Calculated properties

Ni₂GeP [Pbcm], (212) surface plane, ISPIN = 1; r2SCAN meta-GGA; work function: 5.0 eV
PtSe [P4₂/mmc]; a photovoltaic cell's simulation (drift-diffusion, with HSE06's gap and AMSET on r2SCAN's bands); cell efficiency under the laser at 520 nm: 19.1 %; fill factor under the laser at 520 nm: 77 %; short-circuit current per watt under the laser at 520 nm: 393 mA/W; open-circuit voltage under the laser at 520 nm: 0.63 V
Li₃SrPd [P2₁/m], (001) surface plane; r2SCAN meta-GGA; surface energy: 0.4 J/m²
titanium diantimonide [I4/mcm], (110) surface plane; r2SCAN meta-GGA; work function: 5.0 eV
Th2S3-type titanium sesquioxide [Pnma]; r2SCAN+U; density: 5.17 g/cm³; energy above competing phases: 63 meV/atom [lab value: Ti2O3 (R-3c): density 4.574 g/cm³ (X-ray)]
ZnIn₂SnO₆ [R3]; a photovoltaic cell's simulation (drift-diffusion, with HSE06's gap and AMSET on r2SCAN's bands); cell efficiency under the lamp: 0 %; fill factor under the lamp: 56 %; short-circuit current per watt under the lamp: 0 mA/W; open-circuit voltage under the lamp: 1.61 V
half-Heusler TiRhSb; r2SCANh; theoretical least direct gap: 2.42 eV; density: 8.04 g/cm³; energy above competing phases: -310 meV/atom
double perovskite NiMnSc₂O₆; r2SCAN+U; theoretical least direct gap: 2.33 eV
Mg7Hf(BO3)6 [R-3], compare: mixture; BEEF-vdW against the same mixture relaxed again; energy in BEEF-vdW above the mixture of its competing phases: 38 meV per atom
MgAl₂SiN₄ [I4̄2m]; r2SCAN+rVV10; net magnetic moment: 0.0 μB per atom
ZnAlSbTe [P3m1]; r2SCAN+rVV10; formation energy: -0.4 eV per atom
ZrMnSi [Pnma]; r2SCAN meta-GGA; density: 6.10 g/cm³; cohesive energy: 5.23 eV/atom
RbAg3Te2 [C2/m]; HSE06 hybrid DFT; theoretical least direct gap: 1.01 eV
Mg₃NiO₄ [Pm3̄m], gap: HSE06, wavelength: 589, thickness: 500; r2SCAN+U with independent particles and HSE06's gap, at long wavelengths; long-wave refractive index by independent particles: 1.82; long-wave birefringence by independent particles: 0.000
Zn₂SnS₄ [I4̄2m]; the RPA on formation and cohesion (on r2SCAN's orbitals) (remark: from white Sn); formation energy by the RPA: -0.78 eV per atom
CaPd₃O₄ [Pm3̄n]; PBEsol+DMFT at 600 K, paramagnetic; mass enhancement by DMFT: 1.15; electronic heat capacity coefficient γ by DMFT, per formula unit: 3.2 mJ/(mol K²); instantaneous local moment by DMFT: 0.908 μB; lasting local moment by DMFT: 0.06 μB; paramagnet's gap by DMFT: 0.0 eV [lab value: band gap 0.25 eV (cubic NaPt3O4-type, ceramic, transport measurements)]
LaAs₅O₉ [Cm]; HSE06 hybrid DFT; theoretical band gap: 2.8 eV
Co₃SnB [Pm3̄m], (310) surface plane; r2SCAN meta-GGA; surface energy: 1.9 J/m²
KC₃O₅N₄H [P1̄]; diffusion Monte Carlo on cohesion (with LDA's fixed nodes); cohesive energy by diffusion Monte Carlo: 4.38 eV per atom
Ga₂SnO₄ [Ama2]; r2SCAN meta-GGA; bulk modulus: 61 GPa
dipotassium trithionate [Pnma]; r2SCAN meta-GGA; net magnetic moment: 0.0 μB per atom
Hg3Bi4Sb2 [C2/m], (010) surface; r2SCAN+rVV10; surface energy: 0.4 J/m²
CoO2 [I4/m]; r2SCAN meta-GGA; volume: 10 Å³ per atom [lab value: CoO2 (Cm): volume 10.12 Å³/atom (diffraction)]
In₂AsP [P4̄m2]; r2SCAN+rVV10; shear modulus: 31 GPa; Young's modulus: 80 GPa